DFT results

vdW-DF2 run on MoReS₄ (space group Pmma), free-standing 2D crystal, 1 layer finished: work function Φ = 4.7 eV
DFT (PBEsol) run on face-centered cubic Pd, (111) slab, 20.1 Å film finished: work function Φ = 5.4 eV; vs experiment: work function = 5.55 eV ((111) face)
DFT (PBEsol) run on MnBi (space group P6₃/mmc), (101̄0) slab, 11.0 Å film finished: work function Φ = 4.3 eV
DFT-LDA run on Mo₄GaS₈ (space group F4̄3m), (001) slab, 9.7 Å film (remark: doubtful) finished: work function Φ = 5.1 eV
DFT (PBEsol) run on AgCuIn4 (space group I422), (100) surface, 6.8 Å film finished: work function Φ = 4.2 eV
DFT (r2SCAN) run on NbSSe, substitutional phosphorus impurity at the selenium site (P(Se)) in a sheet, 8.33% P (remark: doubtful) finished: work function Φ = 6.0 eV
DFT (PBEsol) run on VO₂(B) (space group C2/m), (100) slab, 11.5 Å film finished: work function Φ = 4.6 eV; vs experiment: VO2 (P21/c): work function = 4.81 eV
DFT (PBE) run on LaIn₃ (space group Pm3̄m), (111) slab, 8.3 Å film finished: work function Φ = 3.5 eV